Computed values

CsK4 [C2/m, monoclinic]
functional: DFT-LDA
average volume per atom: 70.0 Å³/atom

L12 TiPt3 [Pm-3m, cubic], (111) surface plane, film 9.0 angstroms in thickness
functional: DFT (PBEsol)
nearest-neighbor distance averaged over all atoms: 2.626 Å
distance between the top and bottom atomic planes of the slab: 6.753 Å
minimum atomic pair distance r_min: 2.587 Å

K2PtCl6-type Rb2TeCl6, (111) surface plane, film 12.2 angstroms in thickness
functional: DFT (PBE)
surface formation energy: 0.04 J m⁻²

alpha-Bi2Se3, ultrathin sheet, thickness 1 layer
functional: r2SCAN+D3(BJ)
cleaving energy: 0.31 J m⁻²

GaAlNP [Pmc21, orthorhombic]
functional: DFT (PBE)
calculated Eg: 0.71 eV

CoNiSi4 [C2/m, monoclinic], (100) surface plane, film 12.3 angstroms in thickness
functional: DFT (PBE)
remark: doubtful: it includes the strain energy of another functional's geometry
surface formation energy: 1.30 J m⁻²

alpha-quartz SiO2 [P3121]
functional: HSE06@PBE
calculated minimum direct energy gap: 7.834 eV
experimental value: SiO2 (P42/mnm): optical gap = 8.75 eV (single crystal, 290 K, optical absorption threshold)

12R-PbI2 [R-3m, rhombohedral], ultrathin sheet, 2-layer-thick film
functional: MACE-MPA-0+D3(BJ) (machine-learned potential)
cleaving energy: 0.19 J m⁻²